According to r2SCAN meta-GGA, Ba2SrScO6 [Fm-3m] (at 2 GPa) has a computed band gap of 0.00 eV. According to rev-vdW-DF2, Ga2TeSe [P63mc] (-0.8% biaxial strain in the (0001) plane) has a computed band gap of 0.42 eV. Experimentally, GaTe0.5Se0.5 (alloy, monoclinic, C2/m) has a band gap of 1.8 eV (nanostructure, photoluminescence). According to r2SCAN+rVV10, cubic perovskite PZO has an absorption edge at α = 10 μm⁻¹ of 3.539 eV, a reflectivity at 589 nm of 19.97 %, a real part of the complex refractive index at 589 nm of 2.616, an imaginary part of the refractive index at 589 nm of 0.000, a real part of the complex refractive index at 193 nm of 2.513 and an imaginary part of the refractive index at 193 nm of 2.002. In experiments on PbZrO3 (Pbam), the refractive index is 2.16 (at 589 nm, least principal value). At the BEEF-vdW level, rutile VO2 [P42/mnm] (+3% shear strain between [001] and [100]) shows a density of electronic states g(E) within roughly 0.2 eV on either side of the Fermi level of 0.540 states/eV per atom, a spin polarization near E$_F$ of 99.51 %, a largest local magnetic moment (spin contribution) of 1.074 μB, a strain-induced change in total energy of 3.490 meV atom⁻¹ and a σ$_{shear}$ of 3.679 GPa. According to DFT (PBEsol), In4AlN5 [Cm] (-1.5% biaxial strain in the (001) plane) (remark: doubtful: the gap is so narrow that the bands may be crossed or inverted) has a computed band gap of 0.10 eV. According to PBEsol+D3(BJ), cubic PbCaK$_2$I$_6$ [Fm$\bar{3}$m] (remark: doubtful: it includes the strain energy of another functional's geometry) has a formation enthalpy of -1.66 eV/atom. At the HSE06 hybrid DFT level, tetragonal C$_5$H$_{12}$Te$_4$ [I$\bar{4}$] (remark: doubtful) shows a directional harmonic mean hole mass ⟨1/m$_h$*⟩⁻¹ of 1.864 m₀. At the SevenNet-l3i5 (machine-learned potential) level, ZrPd8 [I4/mmm] shows an elastic constant C$_{44}$ of 76.22 GPa, a Poisson's ratio ν$_H$ in the Hill approximation of 0.361, a speed of sound (longitudinal, polycrystalline) of 4.738 km s⁻¹, a transverse sound velocity v$_t$ of the polycrystalline aggregate of 2.207 km s⁻¹ and a Debye temperature (elastic) of 293.2 K. At the DFT (PBEsol) level, hexagonal ZnAg$_4$Sr [P$\bar{6}$m2] (remark: without LO-TO splitting) shows a top zone-centre optical mode of 196 cm⁻¹. At the DFT (PBEsol) level, Cu4Ni2SiGeO10 [Cm] (+2.25% uniaxial strain along [001], other dimensions held) (remark: doubtful) shows a strain-induced change in total energy of 4.448 meV atom⁻¹ and a longitudinal stress in uniaxial tension (+) or compression (−) of 5.401 GPa. According to r2SCAN meta-GGA, orthorhombic MoNb$_2$O$_8$ [Cmm2] has a CBM effective mass of 1.52 m₀. At the MACE-MPA-0 (machine-learned potential) level, monoclinic Ni$_3$Co$_5$Fe$_2$ [C2/m] shows a minimum optical phonon frequency ω$_{min}$ at the Γ point (imaginary modes negative) of 109.9 cm⁻¹. At the r2SCAN meta-GGA level, Ta2Co2Al [P4/mbm] (-1.5% biaxial strain in the (001) plane) shows an average volume per atom of 14.1 Å³ per atom. According to DFT (PBEsol), trigonal Bi$_2$ZrTi$_3$P$_2$ [P3m1] has an elastic constant C$_{33}$ of 178.9 GPa, an elastic constant C$_{44}$ of 105.6 GPa, a Poisson's ratio ν$_H$ in the Hill approximation of 0.260, a speed of sound (longitudinal, polycrystalline) of 5.091 km s⁻¹, a transverse sound velocity v$_t$ of the polycrystalline aggregate of 2.898 km s⁻¹ and a Debye temperature (elastic) of 359.4 K. At the SevenNet-l3i5 (machine-learned potential) level, MnAg5 [Cmmm] shows a formation enthalpy of 0.10 eV/atom. According to DFT-LDA, orthorhombic ZnCu$_2$SiS$_2$Se$_2$ [Fmm2] (P = 8 GPa) has a CBM effective mass of 0.18 m₀. At the r2SCAN-L level, cubic SnCd$_3$Te$_4$ [Pm$\bar{3}$m] shows an average volume per atom of 29.1 Å³ per atom. At the r2SCAN meta-GGA level, Mg2Hg2BeZn3S8 [Pm] shows a directional harmonic mean hole mass ⟨1/m$_h$*⟩⁻¹ of 0.576 m₀ and a median of the energy distribution of optical transitions of 6.555 eV. At the DFT-LDA level, β-tin monoselenide shows an average volume per atom of 25.5 Å³ per atom. When SnSe (Fm-3m) is measured, the volume is 27.27 Å³/atom (diffraction). According to r2SCAN+rVV10, rhombohedral MgPb$_4$Se$_3$Te$_2$ [R$\bar{3}$m] has a CBM effective mass of 0.22 m₀. At the HSE06 hybrid DFT level, rhombohedral BiKSTe [R3m] (R3m ordered phase, 33% dissimilar pairs) shows a unit cell dimension a of 4.323 Å, a cell parameter along the c axis of 23.64 Å, a ρ of 5.308 g/cm3 and a ⟨d$_{NN}$⟩ of 3.023 Å. At the DFT (PBEsol) level, tetragonal Bi$_2$Ba$_4$S [I4/mmm] (P = 1.5 GPa) shows a directional harmonic mean hole mass ⟨1/m$_h$*⟩⁻¹ of 0.421 m₀. At the DFT-LDA level, monoclinic LaSrO$_4$ [C2/m] (C2/m ordered phase, 54% dissimilar pairs) shows a density of electronic states g(E) within roughly 0.4 eV on either side of the Fermi level of 0.892 states/eV per atom. According to CHGNet 0.3.0 (machine-learned potential), Ag5Pd3Al [Imm2] (-1.2% biaxial strain in the (010) plane) has a strain-induced change in total energy of 1.841 meV atom⁻¹ and a mean in-plane normal stress in the tension-positive convention of -1.430 GPa. According to DFT (PBEsol), tetragonal Sn$_4$MnNi$_3$La$_2$ [P$\bar{4}$m2] (remark: not the ground state) has a formation enthalpy of -0.51 eV/atom. According to DFT (PBEsol), tetragonal SnMg$_2$SiN$_4$ [I$\bar{4}$] ((001) in-plane biaxial strain of -4.5%) has a minimum optical phonon frequency ω$_{min}$ at the Γ point (imaginary modes negative) of 209.2 cm⁻¹, a mean clamped-ion dielectric constant of 5.248, a n$_∞$ (orientational average) of 2.291 and a double refraction (n$_e$ − n$_o$) of 0.093. At the r2SCAN meta-GGA level, hexagonal Ni$_7$Hf [P$\bar{6}$m2] (sheared by +1.2% between the [1$\bar{1}$00] and [0001] axes) shows a density of electronic states g(E) within roughly 0.2 eV on either side of the Fermi level of 1.319 states/eV per atom, a spin polarization near E$_F$ of -72.00 % and a largest local magnetic moment (spin contribution) of 0.661 μB. At the DFT-LDA level, BaAlO3 [Pm-3m] (on the lattice of BaInO3) shows a Poisson's ratio ν$_H$ in the Hill approximation of 0.243, a speed of sound (longitudinal, polycrystalline) of 4.415 km s⁻¹, a transverse sound velocity v$_t$ of the polycrystalline aggregate of 2.572 km s⁻¹ and a Debye temperature (elastic) of 349.4 K. At the r2SCAN meta-GGA level, orthorhombic Co$_2$CaO$_3$ [Cmmm] shows a magnetization M of 0.78 Bohr magnetons per atom. According to HSE06 hybrid DFT, Pd4Ag3Sn2 [C2/m] has a formation enthalpy of -0.44 eV/atom. According to r2SCAN meta-GGA, HfTaMo2O8 [C2/m] has a ρ of 7.886 g/cm3, a ⟨d$_{NN}$⟩ of 2.019 Å, a unit cell dimension a of 9.481 Å, a b-axis length of 6.368 Å, a cell parameter along the c axis of 4.739 Å and a β (conventional cell) of 90.39 degrees. According to r2SCAN meta-GGA, tetragonal Pb$_2$CdBeAs$_4$ [I$\bar{4}$] (-3.6% strain applied along the [110] axis) has a cell parameter along the c axis of 12.29 Å, a ρ of 6.654 g/cm3, a ⟨d$_{NN}$⟩ of 2.420 Å, a shortest center-to-vertex distance in the Cd coordination polyhedron of 2.621 Å, a distance from cadmium to the furthest atom in its first coordination sphere of 2.625 Å and an average Poisson strain of 0.957 %.